crystal & space group & functional & remark & result & observed \\
\hline
Bi8 Te3 & R-3m, #166 & vdW-DF3-opt2 & - & energy of formation -0.1 eV per atom & - \\
Cu1 Te1 Tl1 & P6₃/mmc, #194 & r2SCAN+rVV10 & - & energy of formation -0.2 eV per atom & - \\
Cl3 K1 Mn1 & P6₃22, #182 & r2SCAN+U & - & energy of formation -1.9 eV per atom & Cl3 K1 Mn1 (phase not stated): formation enthalpy = -223.4 kcal/mol (298 K, solution calorimetry) \\
Al2 B1 Mn1 O6 & P2₁, #4 & r2SCAN+U & - & computed least direct gap 2.28 eV & - \\
LiScCl3 & P-1 & DFT-r2SCAN & the magnetic order is undecided & net moment 0.0 μB per atom & - \\
F8 Fe1 Li1 Mn2 & P-1, #2 & r2SCAN+U & - & net moment 0.4 μB per atom & - \\
Co7O12 & R-3 & r2SCAN+rVV10 & - & largest atomic moment 0.36 μB; magnetisation 0.22 T; size of the spin polarisation at Fermi level 100 %; lead of parallel spins over the best other order 75 meV per magnetic atom & - \\
Pd3AgZn2Te2 & Pmma & r2SCAN+rVV10 & - & net moment 0.0 μB per atom & - \\
Br1 Hg1 I1 & P2₁, #4 & r2SCAN+rVV10 & - & volume 38 Å³ per atom & - \\
N1 Sm1 & Fm-3m, #225 & DFT-HSE06 & 4f levels left out & computed band gap 0.7 eV & N1 Sm1 (Fm-3m): optical gap = 1.3 eV (give or take 0.1, at an unstated temperature, by optical reflection and transmission, on a polycrystalline film) \\
As2 Ir2 Th1 & P4/nmm, #129 & DFT-PBE & - & net moment 0.0 μB per atom & - \\
Co1 Ge1 Mg1 & Pnma, #62 & DFT-r2SCAN & - & net moment 0.0 μB per atom & - \\
Ba1 Cu2 Li2 P2 & P6₃/mmc, #194 & DFT-HSE06 & - & computed band gap 0.1 eV & - \\
Cs2 Ni1 O6 Re1 & P-1, #2 & r2SCAN+U & the magnetic order is undecided & largest atomic moment 0.85 μB; magnetisation 0.06 T; lead of parallel spins over the best other order 0.0 meV per magnetic atom & - \\
Cd3 Mg2 S5 & R3m, #160 & DFT-r2SCAN & - & volume 24 Å³ per atom & - \\
BaPtSn2Sb & I4mm & DFT-r2SCAN & - & volume 27 Å³ per atom & - \\
Br4 Hg1 K2 & P2₁, #4 & r2SCAN+rVV10 & - & density 4.18 g/cm³; cohesive energy 2.58 eV/atom & - \\
F2 Fe5 O6 & Imm2, #44 & DFT-r2SCAN & - & energy of formation -1.8 eV per atom & - \\
Ba7MnHgGe & P4/nmm & DFT-r2SCAN & - & density 4.31 g/cm³; cohesive energy 2.46 eV/atom; states at Fermi level 0.77 per eV per atom & - \\
Cu2 O6 Tc1 Zn1 & P-1, #2 & DFT-r2SCAN & - & largest atomic moment 0.55 μB; magnetisation 0.10 T; size of the spin polarisation at Fermi level 100 %; lead of parallel spins over the best other order 12 meV per magnetic atom & - \\
Bi1 Br3 Cl3 K3 & Pc, #7 & DFT-HSE06 & - & computed band gap 4.8 eV & - \\
K2 Li1 Na1 O2 & Ibam, #72 & DFT-HSE06 & - & computed band gap 4.3 eV & - \\
Cs1 O8 P2 Sb1 & P-3, #147 & DFT-PBE & - & net moment 0.0 μB per atom & - \\
pretulite (ScPO₄) & - & DFT-r2SCAN & - & shear modulus 88 GPa; Young's modulus 226 GPa & - \\